In2Al2As3Sb in Pmm2 by DFT (r2SCAN) → E_form -0.42 eV/atom
BaN2 in I4/mmm by r²SCAN+rVV10 → V/N 18.1 Å³ per atom [experimental value: BaN2 (C2/c): volume 18.37 Å³/atom (295 K, diffraction)]
SnGeSSe in Pmn21 by r²SCAN+rVV10 → E_form -0.39 eV/atom
Y2LuN3 in Imm2 by DD-PBE0 → calculated direct gap Eg,dir 3.343 eV
Ag4Y6CeLa in I4/mmm by PBEsol+SOC (remark: doubtful: the average over energy may be far from the value at the Fermi level itself, and can even change the other way) → D(E) averaged from about 0.4 eV below to about 0.4 eV above EF 1.453 states/eV per atom
AlGaB2N4 in Pm by LAK → reciprocal of the direction-averaged inverse hole effective mass 0.763 m0
Mo2S3Se in Pm by r²SCAN+rVV10 → E_form -0.84 eV/atom
rhombohedral barium titanate in R3m by DFT (PBEsol) (remark: without LO-TO splitting) → highest-frequency Γ mode without LO–TO splitting 517 1/cm [experimental value: highest zone-centre phonon 522 cm⁻¹ (single crystal, Raman scattering)]
AlCo4Si3 in Im-3m by PBEsol+SOC → D(E) averaged from about 0.4 eV below to about 0.4 eV above EF 0.559 states/eV per atom, maximum site-projected spin moment 0.651 μB, magnitude of the largest atomic orbital magnetic moment 0.018 μB
K6O2Se in P-31m by SevenNet-l3i5 (machine-learned potential) → softest optical mode frequency at q = 0 (negative if unstable) 73.01 1/cm
NiNa2O2 in R-3m by DFT (PBEsol) → mass per unit volume 3.342 g/cm3, mean nearest-neighbor separation 2.115 Å, cell parameter a 3.065 Å, ⟨dNN⟩ (Na site, 12-fold coordination) 2.836 Å
Pb3SSe2 in C2/c by rev-vdW-DF2 → calculated direct gap Eg,dir 0.383 eV
Pb3SrSe4 in Cmmm by mBJ (remark: doubtful) → average electron effective mass 0.20 m0
Os2TiGe in Fm-3m by MACE-MPA-0 (machine-learned potential) → bulk modulus B0 350 GPa
Nb5Hf in Cmmm, at 7.5 GPa by DFT-LDA → D(E) averaged from about 0.2 eV below to about 0.2 eV above EF 1.428 states/eV per atom
InSbGeTe4 in R3m by hybrid DFT (HSE06) → calculated energy gap 0.45 eV